Computed values

PbFe12O19 (space group P63/mmc), on the r2SCAN+U structure; PBE0; calculated band gap E_g 3.54 eV; vs experimental value: band gap = 2.3 eV
chromium(III) oxide chloride (space group Pmmn); rev-vdW-DF2; bulk modulus K 43 GPa; vs experimental value: bulk modulus = 29 GPa (orthorhombic FeOCl-type layered ambient phase, single crystal, single-crystal x-ray diffraction in diamond anvil cell)
NaSc(SeO₃)₂ (space group Pnma); vdW-DF3-opt2; ΔH_f -1.85 eV atom⁻¹
rock-salt europium monotelluride; vdW-DF-cx; ΔH_f -1.72 eV atom⁻¹; vs experimental value: formation enthalpy = -389.9 kJ/mol
K₂PdSe₁₀ (space group Pbam); optB86b-vdW; atomic volume 28.6 Å³ per atom
CsGeB₃O₇ (space group Pna2₁); HSE06+D3; ΔH_f -2.36 eV atom⁻¹
Li₂In₂SiS₆ (space group Cc); optB88-vdW; ΔH_f -0.95 eV atom⁻¹
inverse spinel ferrous orthotitanate (space group Imma); optB86b-vdW (remark: in the model cell's axes, which needn't be the real crystal's); c11 213 GPa; c12 126 GPa; c13 141 GPa; c33 223 GPa; c44 43.9 GPa; c66 27.1 GPa